Calculations on C8H6Te2 [#14] (at a pressure of 1.5 GPa) with PBE0-1/3 yield a calculated minimum vertical band gap of 3.624 eV. With GW (G0W0 from r2SCAN), we obtain for B2PAs [Cm] a calculated minimum vertical band gap of 2.120 eV. Calculations on In2Al2PAs3 [#35] ((001) in-plane biaxial strain of +3%) with HSE03 yield a calculated minimum vertical band gap of 1.430 eV. Calculations on carbon disulphide [#136] with DD-PBE0+SOC yield a calculated minimum vertical band gap of 4.896 eV. Measurements on Ag2MoO4 (Fd-3m) find an optical gap of 3.38 eV (the highest of five samples, the lowest being 3.30 eV, at an unstated temperature, by diffuse reflectance, on a powder). Calculations on Ag2MoO4 [Fd-3m] with PBE0 yield a calculated minimum vertical band gap of 4.367 eV. With HSE06+D3, we obtain for C4H20Cl6Ir2O6 [#2] (at a pressure of 4 GPa) a calculated minimum vertical band gap of 3.855 eV. Calculations on Be2Zn2STe3 [#25] (at a pressure of 1 GPa) with B1WC yield a calculated minimum vertical band gap of 2.363 eV and a median photon energy of the optical transitions of 5.988 eV. With r2SCAN+D3(BJ), we obtain for C9H6AuClN3PS3 [P-1] (at 6 GPa) (remark: doubtful: the cell isn't fully relaxed) a calculated minimum vertical band gap of 2.742 eV. With hybrid DFT (HSE06), we obtain for CaSnI4 [#12] a calculated minimum vertical band gap of 2.921 eV and a hole eff. mass (directional harmonic avg.) of 0.602 m_e. With HSEsol, we obtain for TiZr3SSe7 [#156] ((0001) in-plane biaxial strain of +3.6%) a calculated minimum vertical band gap of 0.839 eV. In the lab, CH6BF4N3 (R3m) at ambient pressure shows an optical gap of 6.42 eV (UV transmission cut-off edge). Calculations on CH6BF4N3 [R3m] (at 3 GPa) with DFT (LDA) yield a calculated minimum vertical band gap of 5.580 eV. With DFT (LDA), we obtain for CdAsP [#5] a calculated minimum vertical band gap of 1.144 eV.